Formula  Symmetry  Case  Functional  Remark  Calculated electronic band gap [eV]  experimental value
orthorhombic ZnCdTi4O10  Amm2, No. 38  -  HSEsol  -  4.72  -
SrPtTe  I41md  on the lattice of BaPtTe  DFT-HSE06  doubtful: the k-points may have missed a band edge, or a crossing of bands  0.19  -
trigonal BTeF  P3m1, No. 156  -  rev-vdW-DF2  -  1.89  -
cubic boron arsenide  -  -  r²SCAN+rVV10  -  1.34  band gap = 1.83 eV (zincblende, single crystal, UV-Vis transmission)
trirutile magnesium tantalate  -  (001) plane strained biaxially by +3%  optB88-vdW  -  2.84  MgTa2O6 (P42/mnm): optical gap = 4.28 eV (at an unstated temperature, from the absorption edge in transmission, on a single crystal)
tetragonal Ir2PtNi  I-4m2, No. 119  (001) plane strained biaxially by +0.75%  WC  -  0.00  -
hexagonal Sr2Ag8ZnHg  P-6m2, No. 187  -  DFT-HSE06  -  0.00  -
hexagonal cobalt(II) telluride (CoTe)  P6_3/mmc, No. 194  -  DFT-HSE06  -  0.00  -